1. orthorhombic NbCu2Al6 (space group Fmmm): MACE-MPA-0 (machine-learned potential) volume per atom 15.0 A^3/atom
2. orthorhombic InAlAsSb (space group Pmc2_1): r²SCAN volume per atom 28.7 A^3/atom
3. BaSiCl6 (space group Fm-3m): PET-MAD-S 1.6 (machine-learned potential) ΔE_f -1.70 eV per atom
4. monoclinic WNb3S7Te (space group Pm), 3 GPa: GFN1-xTB (tight binding) density of states within about 0.4 eV of the Fermi energy 0.732 states/eV per atom
5. rhombohedral HfTi2Cr2N5 (space group R3m): r²SCAN unit cell dimension a 3.043 Å, length of lattice vector c 36.48 Å, density 7.635 g/cm^3, mean nearest-neighbor separation 2.118 Å, minimum distance from Hf to its nearest neighbors 2.196 Å, longest Hf–neighbour distance in the first coordination sphere 2.200 Å
6. monoclinic Hf2IrAl5 (space group C2/m): r²SCAN+D3(BJ)-ATM ΔE_f -0.38 eV per atom
7. cubic Fe7Ru (space group Fm-3m): HSE06 ΔE_f 0.04 eV per atom
8. PbZn4S3Se2 (space group R3m): HLE17 CBM effective mass 1.22 m0
9. hexagonal UFeGa (space group P-62m): r²SCAN (remark: doubtful) density of states within about 0.2 eV of the Fermi energy 1.281 states/eV per atom, electron spin polarization in an energy window around E_F 48.81 %, largest atomic spin magnetic moment 2.024 μB
10. monoclinic Sb2SSeTe (space group C2/m), -2% (100) biaxial strain: r²SCAN+D3(BJ) E_strained − E_unstrained 7.003 meV atom⁻¹, mean biaxial stress (tension positive) -2.023 GPa
11. monoclinic Nb2PdS4 (space group C2/m): PET-MAD-S 1.6 (machine-learned potential) volume per atom 17.7 A^3/atom
12. hexagonal WV3C2N2 (space group P-6m2): PET-OMat-S (machine-learned potential) polycrystalline shear modulus in the Voigt-Reuss-Hill approximation 180.8 GPa, E_VRH 454.5 GPa, elastic stiffness coefficient c11 520.4 GPa, elastic stiffness coefficient c12 154.0 GPa, elastic stiffness coefficient c13 208.1 GPa, elastic stiffness coefficient c33 655.6 GPa
13. orthorhombic C12H8O4S4 (space group C222_1), (001) biaxial strain, ε_∥ = +2.4%, ε_⊥ = 0: r²SCAN+D3(BJ)-ATM calculated electronic band gap 1.67 eV
14. rhombohedral SnGeSe2 (space group R-3m), +2% [11-20] uniaxial strain: r²SCAN length of lattice vector c 40.18 Å, density 5.837 g/cm^3, mean nearest-neighbor separation 2.890 Å, minimum distance from Sn to its nearest neighbors 2.973 Å, longest Sn–neighbour distance in the first coordination sphere 2.993 Å, mean transverse strain ε_trans -0.546 %
15. MgMn2Cl6 (space group C2/m): r²SCAN+rVV10 (remark: not the ground state; doubtful) CBM effective mass 1.57 m0
16. monoclinic Na2CN2 (space group C2/m): HSE06 CBM effective mass 0.64 m0
17. rhombohedral LiAg2PCl6 (space group R3): TM calculated direct band gap 3.096 eV
18. hexagonal InAlSb2 (space group P6_3mc): mBEEF density of states within about 0.2 eV of the Fermi energy 0.291 states/eV per atom
19. rock-salt CaO (space group Fm-3m), +1.2% [110] uniaxial strain: r²SCAN+rVV10 volume per atom 13.9 A^3/atom [experimental value: unstrained CaO (Fm-3m): volume = 13.94 Å³/atom (298 K, diffraction)]
20. LiBi2NbO6 (space group R3): MACE-MPA-0 (machine-learned potential) ΔE_f -1.99 eV per atom
21. Mo4S6TeSe (space group Pm): GFN1-xTB (tight binding) (remark: doubtful: it relaxed to a cell whose proportions differ from the given one's by over 8%; without LO-TO splitting) maximum zone-center phonon frequency (no LO-TO splitting) 393 cm^-1
22. monoclinic Sr3MoO6 (space group P2_1/c): B3LYP calculated direct band gap 4.212 eV
23. tetragonal Na2GeMoN4 (space group I-4): PET-OMat-S (machine-learned potential) elastic stiffness coefficient c44 58.59 GPa, Voigt-Reuss-Hill Poisson ratio ν_VRH 0.266, speed of sound (longitudinal, polycrystalline) 5.933 km/s, speed of sound (shear waves, polycrystal) 3.350 km/s, elastic-constant Debye temperature T_D 455.1 K
24. Ir7Sn (space group Fm-3m): HSE03 calculated electronic band gap 0.00 eV
25. monoclinic KAuCl4 (space group P2_1/c), +2.4% [010] uniaxial strain: PBEsol calculated direct band gap 1.413 eV
26. B2 CoGa (space group Pm-3m), 10 GPa: LDA density of states within about 0.2 eV of the Fermi energy 0.664 states/eV per atom, mean carrier speed at the Fermi energy 2.799 10⁵ m/s
27. CrInTe4 (space group P2/m): PBEsol volume per atom 27.2 A^3/atom
28. hexagonal WC, -0.75% (11-20) biaxial strain: r²SCAN density of states within about 0.2 eV of the Fermi energy 0.134 states/eV per atom, E_strained − E_unstrained 3.323 meV atom⁻¹, mean biaxial stress (tension positive) -6.822 GPa
29. tetragonal BaZnO2 (space group P4/nmm): PBEsol calculated direct band gap 2.732 eV
30. trigonal Sr2YFe3O9 (space group P-3m1): r²SCAN total magnetic moment per atom 0.79 μB/atom
31. orthorhombic Nb3Ru (space group Cmcm): LDA density of states within about 0.2 eV of the Fermi energy 0.604 states/eV per atom
32. monoclinic Ca2Co2N3 (space group C2/m), 20 GPa: PBEsol density of states within about 0.2 eV of the Fermi energy 0.750 states/eV per atom, largest atomic spin magnetic moment 0.000 μB